In experiments on ZrFe2 (Fd-3m), the formation enthalpy is -75 kJ/mol (give or take 0.021, at 298 K, from a review of thermodynamic studies).
Q: What does r2SCAN meta-GGA give for C14 ZrFe2 [P63/mmc]?
A: The energy of formation is -0.20 eV/atom.

Q: What does r2SCAN meta-GGA give for La2NiPt3P4 [P-4m2]?
A: The unscreened plasma energy of free electrons is 3.75 eV, the least unscreened plasma energy over polarisations is 2.66 eV, the lowest plasmon is 16.74 eV, the sunlight absorbed by an opaque piece is 49 %, the daylight through a 10 nm film is 30 % and the width of hyperbolic range is 0.00 eV.